Computed values

DFT-HSE06 run on NaCl-type strontium selenide finished: highest Γ-point phonon frequency including LO-TO splitting = 201 cm^-1, longitudinal-optical (LO) phonon frequency at the Brillouin zone center = 201 cm^-1; vs experiment: zone-centre LO phonon = 201 cm⁻¹
r²SCAN+D4 run on CdI2-type zirconium diselenide finished: volume = 26 Å^3/atom
MS2 run on potassium tetrasilicate (No. 176) finished: ΔEf = -2.7 eV per atom; vs experiment: K2Si4O9 (phase not stated): formation enthalpy = -1035 kcal/mol (298 K, crystalline, from the elements)
BEEF-vdW run on caesium chromate (No. 62) finished: lattice parameter a = 8.686 Å, unit cell dimension b = 6.504 Å, c = 11.582 Å; vs experiment: a = 8.363, b = 6.226, c = 11.135 Å (diffraction, on the paper's own axes)
BEEF-vdW run on IrGe (No. 62) finished: lattice parameter a = 5.635 Å, unit cell dimension b = 3.622 Å, c = 6.352 Å; vs experiment: a = 5.611, b = 3.49, c = 6.281 Å (diffraction, on the paper's own axes)
vdW-DF2 run on SnSr2S3F2 (No. 62) finished: volume = 23 Å^3/atom; vs experiment: volume = 20.79 Å³/atom (diffraction)
BEEF-vdW run on cuprous chromite (No. 166) (remark: in its own antiferromagnetic order) finished: net magnetic moment μ = 0.0 μ_B/atom
SCAN run on β-Na2S2 (P63/mmc) finished: lattice parameter a = 4.427 Å, c = 10.163 Å; vs experiment: a = 4.494, c = 10.228 Å (β, Li2O2 type, X-ray diffraction)